Calculated properties

Formula & Symmetry & System & Functional & Remark & Result & experimental value \\
\hline
Cd1 Te2 Zn1 & P3m1 & - & DFT (PBE) & - & mass per unit volume 5.475 g/cm³; mean nearest-neighbour distance 2.729 angstrom; cell length a 4.510 angstrom; lattice constant c 7.457 angstrom; Te-site bond length averaged over the 4 nearest neighbours 2.775 angstrom & - \\
In1 N5 Sc4 & R$\bar{3}$m & - & DFT (PBE) & - & cell volume per atom 12 A^3/atom & - \\
Al3 Co1 Cu2 & Fmm2 & P = 2.5 GPa & CHGNet 0.3.0 (machine-learned potential) & doubtful: it relaxed to a cell whose proportions differ from the given one's by over 8% & cell volume per atom 13 A^3/atom & - \\
Mo1 Nb2 O8 Zr1 & Pmm2 & - & DFT (PBEsol) & doubtful & magnetization M 0.0 μB/atom & - \\
Fe7Ni & Im-3m & - & DFT (PBE) & - & cell length a 5.697 angstrom; mass per unit volume 8.077 g/cm³; mean nearest-neighbour distance 2.467 angstrom; minimum distance from Fe to its nearest neighbors 2.467 angstrom; maximum distance from Fe to its first-shell neighbors 2.467 angstrom & - \\
TiPdSi2 & P21/m & at 3 GPa & DFT (PBE) & - & density of states N(E) averaged over approximately E$_{F}$ ± 0.2 eV 0.324 states/eV per atom & - \\
As2 Sn2 Sr1 & R$\bar{3}$m & (0001) biaxial strain, ε = +0.8% & DFT (PBEsol) & - & cell length a 4.253 angstrom; lattice constant c 26.20 angstrom; mass per unit volume 5.765 g/cm³; mean nearest-neighbour distance 2.864 angstrom; minimum distance from Sn to its nearest neighbors 2.800 angstrom; maximum distance from Sn to its first-shell neighbors 2.800 angstrom & unstrained As2 Sn2 Sr1 (R-3m): a = 4.204, c = 26.726 Å (diffraction) \\
Al1 Ga1 In1 N3 & P3m1 & - & PET-OMAD-S+D3(BJ) (machine-learned potential) & - & cell volume per atom 12 A^3/atom & - \\
Ge1 O8 Si1 Sn2 & Cmm2 & uniaxial strain ∥ [001]: -4.5%, transverse dimensions constant & DFT (PBEsol) & - & E(ε) − E(0) 37.51 meV atom⁻¹; uniaxial tensile stress (negative in compression) -26.63 GPa & - \\
Pd3IrPt2Ge3 & Pm & - & r2SCAN meta-GGA & - & minimum distance from Pd to its nearest neighbors 2.437 angstrom; maximum distance from Pd to its first-shell neighbors 3.157 angstrom & - \\
C1 Si1 & P$\bar{6}$m2 & ε$_{biax}$ = +3.6% in the (0001) plane, all other strains zero & DFT-LDA & doubtful & hole eff. mass (directional harmonic avg.) 0.666 m_e & unstrained C1 Si1 (6H, P63mc): hole mass = 1 m_e (single overall value) \\
Pt1 S2 & - & isolated sheet & HSE06@PBE & - & ionization potential (IP) 7.0 eV & - \\
InAgSi2O6 & I-42m & - & MACE-MPA-0 (machine-learned potential) & without LO-TO splitting & ω$_{max}$(Γ) 779 cm-1 & - \\
O2 Pb1 S1 Ti1 & Amm2 & - & DFT (PBE) & - & cell length a 4.940 angstrom; lattice constant b 5.719 angstrom; lattice constant c 5.790 angstrom; mass per unit volume 6.480 g/cm³; mean nearest-neighbour distance 2.131 angstrom & - \\
Au2 Fe1 O4 Sc1 & C2/m & (001) biaxial strain, ε = +1% & DFT (PBE) & - & magnetization M 0.0 μB/atom & - \\
Mg1 O2 Zn1 & Amm2 & - & PBE+D3(BJ) & - & computed bandgap energy 1.8 eV & Mg0.5Zn0.5O (alloy): band gap = 4.5 eV (film, metastable solid solution) \\